1. monoclinic nickel aluminum bismuth antimonide Ni4Al2BiSb (No. 6), uniaxial strain ε = -1% along [001]: LDA volume 14.4 Å³/atom
2. rhombohedral intermetallic Fe2CoNi2 (No. 166): MACE-MPA-0 (machine-learned potential) single-crystal elastic constant C44 48.47 GPa
3. EuSrAsI (R3m), +2.25% shear strain between [1-100] and [0001]: r2SCAN maximum site-projected spin moment 6.555 μB
4. Ta2NbN3 (Cm), -2.4% biaxial strain in the (001) plane, other dimensions held: PBE mean density of states in a window of roughly ±0.2 eV centred on EF 0.053 states/eV per atom, energy difference ΔE with respect to the unstrained lattice 34.46 meV per atom, mean in-plane normal stress in the tension-positive convention -22.03 GPa
5. trigonal C1 Hf1 N3 Zr3 (No. 156): r2SCAN mean density of states in a window of roughly ±0.2 eV centred on EF 0.255 states/eV per atom
6. trigonal ordered CdS0.5Se0.25Te0.25 (No. 156), under +3.6% shear between [0001] and [1-100]: Stillinger-Weber (force field) energy difference ΔE with respect to the unstrained lattice 3.241 meV per atom, shear component of the stress tensor 1.040 GPa
7. monoclinic tantalum vanadium oxide TaVO5 (No. 10): HSE06 theoretical Eg 2.10 eV
8. NiAs-type ScTe (P63/mmc), +2% biaxial strain in the (0001) plane: PBEsol lattice constant a 4.123 angstrom, lattice constant c 6.779 angstrom, ρ 5.742 g/cm³, mean nearest-neighbour distance 2.922 angstrom, minimum first-shell coordination distance d_min of Te 2.922 angstrom, maximum first-shell Te–neighbour separation r_max 2.922 angstrom; vs measured: unstrained ScTe (NiAs type, P63/mmc): a = 4.12, c = 6.748 Å; unstrained ScTe (hexagonal, P63/mmc): density 5.65 g/cm³ (298 K)
9. hexagonal ordered W0.5Mo0.5PI (No. 187): rev-vdW-DF2 volume 21.6 Å³/atom
10. orthorhombic MgSiN2, under +3.6% shear between [001] and [010]: HSE06@PBE theoretical Eg^dir 5.912 eV; vs measured: MgSiN2 (Pna21): smallest direct gap 6.35 eV (film, optical transmittance)
11. tetragonal ordered W0.5Mo0.5O3 (No. 85): PBEsol ΔEf -2.07 eV per atom
12. PdTe2 (P-3m1), -2% biaxial strain in the (0001) plane: r2SCAN mean density of states in a window of roughly ±0.2 eV centred on EF 0.464 states/eV per atom, energy difference ΔE with respect to the unstrained lattice 8.070 meV per atom, mean in-plane normal stress in the tension-positive convention -2.622 GPa
13. Zn6S5Te (P3m1): LAK theoretical Eg 1.00 eV
14. cubic lithium bismuth niobium oxide Li2BiNbO6 (No. 225), keeping the Li2TaNbO6 lattice: r2SCAN mean nearest-neighbour distance 2.104 angstrom, mean distance d_avg of the 6 nearest atoms from the Bi site 2.009 angstrom
15. antiperovskite ZnCo3C: LDA ΔEf -0.08 eV per atom
16. monoclinic chromium copper antimonide Cr2Cu9Sb3 (No. 6): PBE lattice constant a 4.967 angstrom, lattice parameter b 4.386 angstrom, lattice constant c 9.872 angstrom, lattice angle β of the conventional cell 104.4 degrees
17. orthorhombic intermetallic AuAg2Cu3 (No. 42): MACE-MPA-0 (machine-learned potential) lowest q = 0 optical phonon frequency ν_opt (minus sign if imaginary) -88.84 1/cm
18. rhombohedral zirconium molybdenum carbide ZrMoC2 (No. 166), uniaxial ε_[0001] = -3.6%, ε⊥ = 0: PBE theoretical Eg 0.00 eV
19. SrCaS2 (P4/mmm): GLLB-SC reciprocal of the direction-averaged inverse hole effective mass 0.636 m_0
20. trigonal lead hafnium titanium oxide Pb3HfTi2O9 (No. 164): PBE lattice constant a 5.700 angstrom, lattice constant c 7.069 angstrom, ρ 8.679 g/cm³, mean nearest-neighbour distance 2.107 angstrom, minimum first-shell coordination distance d_min of Hf 2.088 angstrom, maximum first-shell Hf–neighbour separation r_max 2.088 angstrom
21. rhombohedral lithium bismuth oxide LiBiO3 (No. 148): MACE-MPA-0 (machine-learned potential) volume 13.0 Å³/atom
22. Ru3Ir (Pmm2): rev-vdW-DF2 mean density of states in a window of roughly ±0.2 eV centred on EF 0.805 states/eV per atom, mean Fermi velocity ⟨vF⟩ 5.875 10⁵ m/s
23. Y3Al2InN6 (P31m): r2SCANh theoretical Eg^dir 2.406 eV
24. trigonal S (No. 154), uniaxial strain ε = -3% along [1-100]: PET-MAD-S 1.6+D3(BJ) (machine-learned potential) (remark: without LO-TO splitting) highest Γ-point phonon frequency 457 1/cm; vs measured: unstrained S (Fddd): highest zone-centre phonon 476.8 cm⁻¹ (vibrational spectroscopy below 20 K)